Simulation summary

tetragonal HfGaAs in P4/nmm / DFT (PBEsol) / bulk modulus B<sub>0</sub> 114 GPa
orthorhombic Ta<sub>3</sub>Nb<sub>3</sub>Pt<sub>2</sub> in Pmm2 / DFT (r2SCAN) / length of lattice vector a 5.136 Å / unit-cell edge length b 5.197 Å / length of lattice vector c 5.171 Å / volumetric mass density 14.58 g/cc / average distance from each atom to its closest neighbor 2.646 Å
orthorhombic Be<sub>4</sub>Te<sub>3</sub>Se in Amm2 / PET-MAD-S 1.6 (machine-learned potential) / atomic volume 22 Å³/atom
tetragonal TaNbWMo in P4mm / SevenNet-0 (machine-learned potential) / atomic volume 17 Å³/atom
W3MoC2Si2 in P3m1 / PET-OMat-S (machine-learned potential) / elastic stiffness coefficient c<sub>44</sub> 146.3 GPa / Poisson's ratio (Voigt–Reuss–Hill average) 0.317 / polycrystalline longitudinal sound velocity 5.576 km/s / polycrystalline shear wave velocity 2.888 km/s / Debye temperature from elastic constants 410.1 K
orthorhombic WNbSi in Pmmn / mBEEF / DOS near E<sub>F</sub> (about ±0.2 eV) 0.495 states/eV per atom
zinc-blende ZnSe in F-43m / AFQMC / atomic volume 23 Å³/atom [expt.: volume 22.55 Å³/atom (diffraction)]
tetragonal Au<sub>2</sub>HgPbTe<sub>4</sub> in I-42m, at the lattice parameters of Au<sub>2</sub>HgGeTe<sub>4</sub> / hybrid DFT (HSE06) / computed band-gap energy 0.0 eV
rhombohedral Zn<sub>2</sub>Al<sub>3</sub> in R-3m / DFT (PBEsol) / minimum optical phonon frequency ω<sub>min</sub> at the Γ point (imaginary modes negative) 66.56 cm-1 / phonon contribution to the basal-plane electrical resistivity at 300 K 5.019 uOhm cm / phonon-limited electrical resistivity ρ<sub>c</sub> at 300 K 4.748 uOhm cm / λ<sub>e</sub>-ph 0.506 / 300 K electron mean free path 14.04 nm
orthorhombic In<sub>3</sub>GaS<sub>4</sub> in Cmcm / HISS / computed lowest direct band-gap energy E<sub>dir</sub> 1.755 eV / hole effective mass (harmonic mean over directions) 0.367 m₀
monoclinic HfMoGe<sub>4</sub> in C2/m, at the lattice parameters of NbMoGe<sub>4</sub> / hybrid DFT (HSE06) / computed band-gap energy 0.0 eV
rock-salt BaO in Fm-3m / DFT (LDA) / static dielectric constant κ 93 [expt.: static permittivity 34 (at 248 and 333 K, 600 MHz)]
tetragonal SbB<sub>3</sub>As<sub>4</sub> in P-4m2 / DFT (LDA) / DOS near E<sub>F</sub> (about ±0.2 eV) 0.224 states/eV per atom
monoclinic Sr<sub>3</sub>La<sub>3</sub>AlGa<sub>2</sub>Si<sub>3</sub> in C2 / DFT (PBEsol) / atomic volume 27 Å³/atom
tetragonal CeFeCoP<sub>2</sub> in I-4m2 / MACE-MPA-0 (machine-learned potential) / max. Γ phonon freq. (computed cell) 350.6 cm-1
cubic MgScPdCu in F-43m / DFT (r2SCAN) / room-temperature resistivity 12 uOhm cm
MgCdZn2O4 in Cmmm, +2.25% shear strain between [010] and [001] / DFT (PBEsol) / strain-induced change in total energy 0.428 meV per atom / shear component of the stress tensor 0.693 GPa
monoclinic Cs<sub>2</sub>PbBr<sub>4</sub> in C2/m, -2% isotropic strain within the (010) plane / DFT (r2SCAN) (remark: without LO-TO splitting) / highest phonon wavenumber at q = 0 (without LO–TO splitting) 130 cm-1
trigonal CaCu<sub>2</sub>As<sub>2</sub> in P-3m1 / DFT (PBEsol) / DOS near E<sub>F</sub> (about ±0.2 eV) 0.553 states/eV per atom
rhombohedral Ga<sub>7</sub>P<sub>2</sub>As<sub>5</sub> in R3m / DFT (PBEsol) / computed band-gap energy 0.7 eV
monoclinic CsRbH<sub>4</sub>N<sub>2</sub> in Pm / DFT (r2SCAN) (remark: without LO-TO splitting) / highest phonon wavenumber at q = 0 (without LO–TO splitting) 3442 cm-1
ZnS in Pmmn / DFT (r2SCAN) / atomic volume 21 Å³/atom [expt.: ZnS (10-layer polytype, P63mc): volume 19.76 Å³/atom (diffraction)]
Sr3GaO in Pm-3m / MACE-MPA-0 (machine-learned potential) / atomic volume 27 Å³/atom
tetragonal BaPt<sub>2</sub>Cu<sub>4</sub> in I4/mmm / HSE03 (remark: without LO-TO splitting) / highest phonon wavenumber at q = 0 (without LO–TO splitting) 208 cm-1
Al4N3As in Pmm2 / DFT (r2SCAN) / minimum optical phonon frequency ω<sub>min</sub> at the Γ point (imaginary modes negative) 134.7 cm-1
B2 NiAl in Pm-3m, -1% uniaxial strain along [110] / hybrid DFT (HSE06) / DOS near E<sub>F</sub> (about ±0.2 eV) 0.300 states/eV per atom / average Fermi velocity 9.619 10⁵ m/s / strain-induced change in total energy 0.785 meV per atom / uniaxial normal stress (compression negative) -2.095 GPa
orthorhombic Ga<sub>2</sub>AlN<sub>3</sub> in Imm2, -1% isotropic strain within the (001) plane / mBEEF / strain-induced change in total energy 2.628 meV per atom / mean in-plane stress σ<sub>∥</sub> (positive = tensile) -3.151 GPa
cubic Cu<sub>3</sub>PTe<sub>4</sub> in P-43m / rSCAN / formation energy per atom 0.0 eV/atom
tetragonal Cd<sub>2</sub>GeS<sub>4</sub> in I-42m, at the lattice parameters of Co<sub>2</sub>GeS<sub>4</sub> / hybrid DFT (HSE06) / computed band-gap energy 2.8 eV
Ca4PNBr2 in P2/m / DFT (PBEsol) / Debye temperature from elastic constants 348.5 K
hexagonal Ti<sub>2</sub>Ga in P-62m / optPBE-vdW / atomic volume 17 Å³/atom [expt.: Ti2Ga (P63/mmc): volume 16.15 Å³/atom (diffraction)]
monoclinic Mg<sub>6</sub>Ga<sub>3</sub>Si<sub>2</sub>Ge in C2 / PET-OMat-S (machine-learned potential) / Voigt–Reuss–Hill shear modulus 23.69 GPa / Young's modulus (Voigt–Reuss–Hill average) 61.96 GPa / max. Γ phonon freq. (computed cell) 313.9 cm-1 / E<sub>mix</sub> (ref. Mg<sub>2</sub>GaSi and Mg<sub>2</sub>GaGe, both Amm2) 0.806 meV per atom / Poisson's ratio (Voigt–Reuss–Hill average) 0.307 / polycrystalline longitudinal sound velocity 5.014 km/s